MACE-MPA-0 (machine-learned potential) gives the (001) B20 MnSi surface (6.7 Å thick) an E_surf of 1.97 J/m2.
DFT-PBEsol gives ScV₂Ni₂N₅ in Cmmm a mean separation ⟨d⟩ between nickel and its 3 closest neighbors of 1.783 Å.
DFT-r2SCAN gives ordered Mg₀.₅Zn₀.₅Hf₂N₃I in I4/mmm (remark: doubtful) an electronic DOS in a window of about ±0.4 eV centered on the Fermi energy of 0.188 states/eV per atom.
rev-vdW-DF2 gives Si substituting for C (site 1 of 2) in graphite (C) in P63/mmc (1 in 36) (remark: doubtful: it includes the strain energy of another functional's geometry) a substitution energy of 4.05 eV.
LAK predicts that V₂Te₃ in R3̄ has a total magnetic moment per atom of 0.82 μB/atom.
DFT-PBE predicts that the (100) FeSbAs surface in Pmn2₁ (6.0 Å thick) (remark: doubtful) has an electronic DOS in a window of about ±0.2 eV centered on the Fermi energy of 1.062 states/eV per atom.
SevenNet-0 (machine-learned potential) gives Ni₅Pd₃Ag₂Cu₂In₄ in Cm a formation energy per atom of -0.12 eV/atom.
WC gives the (010) ordered Cs₀.₂K₀.₈ surface in C2/m (11.0 Å thick) a WF of 0.87 eV.
PET-OMAD-S (machine-learned potential) gives K₅Ca₂Bi₃ in I4/mmm a K0 of 16 GPa.
SevenNet-l3i5 (machine-learned potential) predicts that a tantalum substitutional on tungsten (site 1 of 2) in WSiC₂ in P3m1 (1-in-8 replacement) has a substitution energy of -0.67 eV.
DFT (LDA) gives the (100) surface of Ge2Si in Imma (7.9 Å film, hydrogen-capped) a valence band maximum below the vacuum level of 4.28 eV.
Measurements on GeS (orthorhombic (GeS-type, Pnma)) find an ionisation energy of 5.7 eV (photoemission). HSE06@PBE predicts that a 2D form of α-GeS (layer count 2) has a valence band maximum below the vacuum level of 5.24 eV.